WC predicts that a Ge_Pd⁰ center (site 5 of 5) in triclinic Pd₅PtGeSi₂ in P1, no. 1 (relative to the pure elements, supercell of 27 atoms) (remark: doubtful: it includes the strain energy of another functional's geometry) has a formation enthalpy of 1.85 eV.

DFT (PBE) predicts that the rhombohedral NbHfCN (112̄0) surface in R3m, no. 160 (t_film = 8.0 Å) has an E_vac − E_F of 3.46 eV.

DFT (r2SCAN) gives a Mg_Na center in rhombohedral CrNaSe₂ in R3̄m, no. 166 (1 out of 7) a cell length a of 3.779 Å, a lattice parameter c of 19.78 Å, an average distance from the impurity site to the 6 nearest atoms of 2.824 Å and a change in average atomic volume of -1.238 %.

DFT (PBEsol) gives hexagonal Fe₂Se₃O₉ in P6₃/m, no. 176 (remark: not the ground state) a theoretical widest band gap in the vicinity of the Fermi level of 0.331 eV and a theoretical HOMO-LUMO gap of 0.331 eV.

DFT (PBE) gives t-ZrO₂ (remark: doubtful: it includes the strain energy of another functional's geometry) a formation energy of -3.41 eV per atom. Experiment gives ZrO2 (monoclinic, P21/c) a formation enthalpy of -1100.6 kJ/mol (298 K).

DFT (LDA) gives the α-ScHO₂ (010) surface in Pnma, no. 62 (t_film = 8.1 Å) an ionization potential (IP) of 5.95 eV.

DFT (r2SCAN) predicts that Pd has a volume per atom of 15.0 Å3/atom. Measurements on it find a volume of 14.71 Å³/atom (diffraction).

DFT (PBEsol) gives the trigonal PbAs₂O₆ (112̄0) surface in P3̄1m, no. 162 (t_film = 7.5 Å) an ionization potential (IP) of 7.21 eV.

vdW-DF-cx gives monoclinic MoWS₄ in Cm, no. 8 a theoretical energy gap of 0.80 eV. In the lab, MoWS4 (alloy, P63/mmc) shows a band gap of 1.4 eV (photoluminescence at ambient conditions).

DFT (LDA) gives the (111) surface of C in Fd-3m (6.2 Å film, hydrogen-capped) (remark: doubtful: it includes the strain energy of another functional's geometry) a surface energy γ relative to the bulk crystal and gas-phase H₂ of -1.059 J/m².

rSCAN predicts that hexagonal WSiC₂ in P6₃mc, no. 186 has a density of states within about 0.4 eV of the Fermi energy of 0.365 states/eV per atom.

PET-OMAD-S (machine-learned potential) predicts that cubic B₄P₃N in P4̄3m, no. 215 has an isotropic shear modulus μ (Hill approximation) of 179.8 GPa, an E_VRH of 411.5 GPa, a maximum zone-centre vibrational frequency of the computational cell of 877.5 cm^-1 and an E_mix (ref. BN and BP, both F4̄3m) of 330.1 meV/atom.